BiCoO(PO4) (P21/c): theory against experiment

Volume: calculated: r2SCAN+U 12.84 Å³/atom | expt.: 12.71 Å³/atom (293 K, diffraction); 12.66 Å³/atom (diffraction)